crystal & symmetry & case & method & remark & result & measured \\
\hline
monoclinic SiGe$_5$N$_8$ & Pm, monoclinic & neutral Si$_{\mathrm{Ge}}$ (site 1 of 5), relative to the pure elements, supercell of 42 atoms & MACE-MPA-0 (machine-learned potential) & - & defect formation energy -2.3 eV & - \\
monoclinic Sb$_4$AsTe$_4$Br & Cm, monoclinic & 2D slab, thickness of 2 layers & vdW-DF-cx & doubtful & ionisation energy 5.2 eV & - \\
tetragonal TiHfCN & P4mm, tetragonal & - & PET-OMAD-S (machine-learned potential) & - & elastic stiffness coefficient c$_{44}$ 145.7 GPa; Voigt-Reuss-Hill Poisson ratio ν$_{VRH}$ 0.213 & TiHfCN (alloy, Fm-3m): Poisson's ratio = 0.21 (sound velocity) \\
monoclinic Sc$_3$In$_2$N$_5$(100) surface & C2/m, monoclinic & 13.8-Å-thick slab & SevenNet-l3i5 (machine-learned potential) & - & surface energy γ 1.6 J/m² & - \\